Simulation summary

Q: What does PBEsol give for Zn2STe [P3m1] (uniaxial strain ε = +2% along [11-20])?
A: The average volume per atom is 23.6 A^3/atom.

Q: What does PBEsol give for WZrGeSi3 [P4mm]?
A: The average volume per atom is 15.1 A^3/atom.

Q: What does PET-MAD-S 1.6+D3(BJ) (machine-learned potential) give for Li2CdSnTe4 [I-4]?
A: The average volume per atom is 32.3 A^3/atom.

Task: estimate the HSE06 result for SrCu2SiS4 [I-42m] (+2.4% biaxial strain in the (001) plane).
Answer: average volume per atom 20.1 A^3/atom

Q: What does PBEsol give for GaInPSb [R3m]?
A: The average volume per atom is 27.1 A^3/atom.

Task: estimate the LDA result for Mo4STe7 [P3m1] (uniaxial strain ε = -1% along [0001]).
Answer: average volume per atom 22.6 A^3/atom

Task: estimate the LDA result for Ti3Pb2O8 [C2/m] (biaxially strained by +1.5% in the (010) plane).
Answer: average volume per atom 13.3 A^3/atom

Q: What does LDA give for InSiS3 [P-31m] (-0.5% biaxial strain in the (0001) plane)?
A: The average volume per atom is 20.6 A^3/atom.

Q: What does r²SCAN give for CaPbHf2O6 [Imm2]?
A: The average volume per atom is 13.4 A^3/atom.

Q: What does r²SCAN give for Ba4O3 [P-43m]?
A: The average volume per atom is 31.8 A^3/atom.

Q: What does r²SCAN give for FrLiZnTeSe [C2221]?
A: The average volume per atom is 29.8 A^3/atom.

Task: estimate the HSE06 result for B2Al2PAs3 [Cm].
Answer: average volume per atom 17.6 A^3/atom

Measurements on GaNaO2 (Pna21) find a volume of 13.12 Å³/atom (diffraction).
Q: What does r2SCAN+D3(BJ) give for GaNaO2 [I-42d]?
A: The average volume per atom is 12.6 A^3/atom.

Task: estimate the rMS-RPBEl result for PtF3 [R-3c] (remark: doubtful: it relaxed to a cell whose proportions differ from the given one's by over 8%).
Answer: average volume per atom 15.4 A^3/atom

Task: estimate the SCAN result for MgYAg2 [P4/mmm].
Answer: average volume per atom 20.6 A^3/atom

Q: What does PET-MAD-S 1.6 (machine-learned potential) give for GaLi2F5 [P4/mmm]?
A: The average volume per atom is 13.3 A^3/atom.

Task: estimate the PBEsol result for InAu4Ni [P4/mmm].
Answer: average volume per atom 16.6 A^3/atom

Q: What does WC give for Pt2Mo3Ta3 [R32]?
A: The average volume per atom is 16.2 A^3/atom.

Q: What does PBEsol give for ZrHf2C2N [I4mm]?
A: The average volume per atom is 12.1 A^3/atom.

Task: estimate the PBEsol result for ZnCs4Sb2 [R-3m].
Answer: average volume per atom 50.8 A^3/atom

Q: What does r2SCAN-L give for Ag5Sn [R32]?
A: The average volume per atom is 18.7 A^3/atom.

Q: What does PBEsol give for ScO2 [C2/m] (uniaxial strain ε = -1.5% along [100])?
A: The average volume per atom is 10.3 A^3/atom.

Q: What does PBEsol give for SnHfO4 [Cmmm]?
A: The average volume per atom is 12.4 A^3/atom.

Measurements on Nb3As (P42/n) find a volume of 17.22 Å³/atom (diffraction).
Q: What does HSE06 give for Nb3As [Pm-3n]?
A: The average volume per atom is 16.6 A^3/atom.

Q: What does WC give for Cu2Nb [Immm]?
A: The average volume per atom is 13.6 A^3/atom.

Q: What does PET-MAD-S 1.6+D3(BJ) (machine-learned potential) give for Ga2Te5 [I4/m]?
A: The average volume per atom is 31.1 A^3/atom.

Task: estimate the BLYP result for GaHg2AgSe4 [I-42m].
Answer: average volume per atom 30.4 A^3/atom

Q: What does HSE06 give for TiNbSi2 [Amm2]?
A: The average volume per atom is 14.9 A^3/atom.

When CuAsS (Pnma) is measured, the volume is 19.35 Å³/atom (298 K, diffraction).
Task: estimate the HSE06 result for lautite (CuAsS).
Answer: average volume per atom 19.6 A^3/atom

Task: estimate the LDA result for Sc3InN4 [Pmmm].
Answer: average volume per atom 11.2 A^3/atom

Q: What does r²SCAN give for La2NiZn [Amm2] (at 4.5 GPa)?
A: The average volume per atom is 23.2 A^3/atom.

Q: What does AM05 give for Pt2PdSb2 [R-3m] (uniaxial strain ε = +2% along [1-100])?
A: The average volume per atom is 19.7 A^3/atom.